r²SCAN run on MgCdIn4O8 in C2/m finished: lattice parameter along the a axis = 10.99 Å, length of lattice vector b = 6.449 Å, c-axis length = 6.348 Å
PBEsol run on HfPtNiZn (100) in I-4m2, film thickness 5.9 Å finished: workfunction = 4.3 eV
PBEsol run on CrTiVSe4 in P1, neutral vanadium on the Ti site, supercell of 35 atoms (remark: doubtful: it relaxed to a cell whose proportions differ from the given one's by over 8%) finished: near-Fermi-level density of states (DOS, window half-width ≈ 0.4 eV) = 0.635 states/eV per atom, near-EF spin polarization = 9.05 %, net magnetic moment of the simulation cell (spin only) = 16.67 Bohr magnetons, largest atomic spin magnetic moment = 2.204 Bohr magnetons
r²SCAN run on infinite-layer SrCuO2, Zn atom occupying a Cu lattice site (Zn_Cu), 1/8 substitution finished: near-Fermi-level density of states (DOS, window half-width ≈ 0.4 eV) = 0.149 states/eV per atom
PBEsol run on Fe3Co4Ge in P4/mmm, Pt atom occupying a Co lattice site (Pt_Co), 1/16 substitution finished: near-Fermi-level density of states (DOS, window half-width ≈ 0.4 eV) = 0.912 states/eV per atom, near-EF spin polarization = -57.68 %, net magnetic moment of the simulation cell (spin only) = 55.99 Bohr magnetons, largest atomic spin magnetic moment = 2.814 Bohr magnetons
r²SCAN run on AgAlSnSe4 in Imma finished: median optical excitation energy = 4.346 eV
r2SCAN+rVV10 run on PtNi2Si3 (11-20) in R3m, film thickness 3.7 Å (remark: doubtful: the cells may differ in a second way, such as a distortion that only some of them made, so their differences needn't come from the stated change) finished: workfunction = 4.9 eV
PBEsol run on Pb2TiNbO6 in Fm-3m finished: near-Fermi-level density of states (DOS, window half-width ≈ 0.4 eV) = 0.266 states/eV per atom
SevenNet-l3i5 (machine-learned potential) run on SrCaLaFe3O9 in P3m1 (remark: doubtful: the cell and its end members may not have kept one structure) finished: mixing enthalpy with respect to P-3m1 Sr2LaFe3O9 and P-3m1 Ca2LaFe3O9 = -0.292 meV per atom
RPA@r2SCAN run on TaNb3B4 in Pm-3m finished: formation energy per atom = -0.6 eV/atom
HISS run on RuZn4 in I4/m, (110) surface, 4.4 Å film finished: calculated band-gap energy = 0.0 eV
PET-OMat-S (machine-learned potential) run on Co2PdNi (100) in I-4m2, film thickness 7.3 Å finished: specific surface energy = 2.1 J m-2
TM run on YPo in Fm-3m (remark: doubtful: it includes the strain energy of another functional's geometry) finished: formation energy per atom = -1.0 eV/atom
PBEsol run on Ga4Al2P3Sb3 in Pm, neutral Al on the Ga site (Al_Ga) (next to 3 P and 1 Sb), 24-atom supercell, elemental reference states finished: formation enthalpy = -0.3 eV
r²SCAN run on RhCo2Pt (100) in I-4m2, film thickness 5.5 Å (remark: doubtful) finished: near-EF spin polarization = -49.18 %
r²SCAN run on TaMoS2Te2, Nb substituting for Ta in a sheet, 1 in 6 (remark: doubtful) finished: workfunction = 5.0 eV
LDA run on 3R-copper gallium oxide (10-10), film thickness 6.9 Å finished: calculated band-gap energy = 0.0 eV; vs measured: bulk CuGaO2 (R-3m): band gap = 2.55 eV (powder, optical absorption)
optB88-vdW run on TiRu4NiAl2 in R-3m, neutral Ru vacancy (V_Ru) (14-fold site), supercell of 32 atoms finished: near-Fermi-level density of states (DOS, window half-width ≈ 0.4 eV) = 0.721 states/eV per atom
r²SCAN run on Ti6CuZn in P4/mmm, neutral Cu on the Zn site (Cu_Zn), supercell of 32 atoms finished: near-Fermi-level density of states (DOS, window half-width ≈ 0.4 eV) = 1.298 states/eV per atom
r²SCAN run on AgCuIn4 in Cccm finished: lattice parameter along the a axis = 5.496 Å, length of lattice vector b = 9.605 Å, c-axis length = 9.527 Å
vdW-DF-C09 run on BaYCuSe3 (010) in P21/m, film thickness 4.1 Å finished: electron affinity (EA) = 2.5 eV
r²SCAN run on Ti2Ru in I4/mmm, (100) surface, 6.1 Å film finished: near-Fermi-level density of states (DOS, window half-width ≈ 0.2 eV) = 1.134 states/eV per atom
r²SCAN run on SrPdNiZn (11-20) in R3m, film thickness 4.3 Å finished: specific surface energy = 1.1 J m-2
MACE-MPA-0 (machine-learned potential) run on Fe8Co2Ni5Pt in C2/m, dopants far apart (remark: doubtful: the cell, or its vacuum, may be too small for this result) finished: defect pairing energy (negative when pairing is favourable) = -0.048 eV
HSEsol run on Ni2Cu3Al3 (10-10) in P-62m, film thickness 11.2 Å finished: calculated band-gap energy = 0.0 eV
rVV10 run on Cu2Te (copper(I) telluride) in Cmcm, 2D sheet, thickness 1 layer finished: near-Fermi-level density of states (DOS, window half-width ≈ 0.2 eV) = 0.559 states/eV per atom
r²SCAN run on Pt2Ag3 in P42/m finished: calculated band-gap energy = 0.0 eV
PBEsol run on CoPt2Ni3 (11-20) in P3m1, film thickness 3.9 Å finished: net magnetization = 0.9 μ_B/atom
PBEsol run on Pb3STeSe in C2/m finished: crystallographic density Dx = 8.196 g/cc, average nearest-neighbor distance = 3.033 Å, lattice parameter along the a axis = 22.56 Å, length of lattice vector b = 4.350 Å, c-axis length = 7.532 Å, cell angle beta (conventional cell) = 109.4 °
r²SCAN run on Ca4Zn2N2BiSb in I4/mmm finished: near-Fermi-level density of states (DOS, window half-width ≈ 0.4 eV) = 0.113 states/eV per atom, mixing enthalpy with respect to P4/mmm Ca2ZnNSb and P4/mmm Ca2ZnNBi = 0.647 meV per atom
HSE06+D3(BJ) run on Ga3InSe2S2 in Cm finished: calculated band-gap energy = 1.8 eV
HISS run on Mn6FeGaN2 in Fm-3m finished: largest atomic spin magnetic moment = 3.628 Bohr magnetons